Calculated properties

Crystal & Space group & System & Functional & Remark & Result & observed \\
\hline
Ni$_{4}$Lu$_{3}$YSb$_{4}$ & No. 215 & at 6 gigapascals & DFT (PBEsol) & - & volume 18.9 Å³/atom & - \\
In$_{3}$SbTe$_{6}$ & No. 160 & fixed Bi$_{3}$SbTe$_{6}$ cell & PBE+D3(BJ) & - & mean distance to the nearest neighbour 2.997 Å; mean distance from the In site to its 6 nearest neighbours 3.061 Å & - \\
Al$_{6}$Co$_{2}$Pt & No. 123 & at 2 gigapascals & DFT (PBE) & - & volume 15.7 Å³/atom & - \\
Bi$_{2}$Cd$_{2}$S$_{4}$IBr & No. 8 & (001) biaxial strain, ε = +2.4% & PET-OMAD-S (machine-learned potential) & - & volume 25.8 Å³/atom & - \\
NbAlO$_{4}$ & No. 60 & (001) biaxial strain, ε = +1.2% & DFT (r2SCAN) & - & hole mass (harmonic mean over directions) 1.490 m_e; energy relative to the unstrained cell 3.779 meV/atom; mean in-plane stress, positive in tension 4.951 GPa & - \\
SiO$_{2}$ & No. 40 & - & DFT (LDA) & - & hole mass (harmonic mean over directions) 3.849 m_e & - \\
L10 AlTi & - & at 3 gigapascals & DFT (PBEsol) & - & density of states within about 0.2 eV of the Fermi level 0.893 states/eV per atom; mean Fermi velocity 3.725 10⁵ m/s & - \\
TiO$_{2}$ & No. 154 & - & DFT (PBE) & doubtful: it includes the strain energy of another functional's geometry & formation energy -3.00 eV/atom & TiO2 (rutile, P42/mnm): formation enthalpy -944.6 kJ/mol, or -3.2633 eV/atom (298.15 K) \\
Al$_{8}$FeLa$_{2}$ & No. 123 & - & MACE-MPA-0 (machine-learned potential) & - & elastic constant C44 60.15 GPa & - \\
ZnMg$_{4}$O$_{5}$ & No. 139 & - & MACE-MPA-0 (machine-learned potential) & without LO-TO splitting & highest zone-center phonon 558 cm-1 & - \\
cubic TiSrO$_{3}$ & - & uniaxial strain ∥ [001]: +1% & DFT (PBE) & - & volume 12.3 Å³/atom & unstrained TiSrO3 (Pm-3m): volume 11.91 Å³/atom (diffraction) \\
Ag$_{2}$K$_{3}$Rb$_{3}$O$_{2}$ & No. 47 & - & DFT (PBE) & - & energy relative to the P-4m2 order -1.924 meV/atom & - \\
Sn$_{3}$HfS$_{8}$ & No. 12 & +1.5% biaxial strain parallel to (100), zero out-of-plane strain & r²SCAN+D3(BJ) & - & electron effective mass 0.49 m_e & - \\
Cu2ClBr & R-3m & - & DFT (LDA) & - & volume 16.2 Å³/atom & - \\
trigonal Cs$_{3}$Sb$_{2}$Cl$_{9}$ & No. 150 & (11$\bar{2}$0) biaxial strain, ε = -2.25% & GLLB-SC & - & electron effective mass 1.10 m_e & - \\
AlInSb$_{2}$ & No. 115 & - & hybrid DFT (HSE06) & - & theoretical band gap 1.30 eV & - \\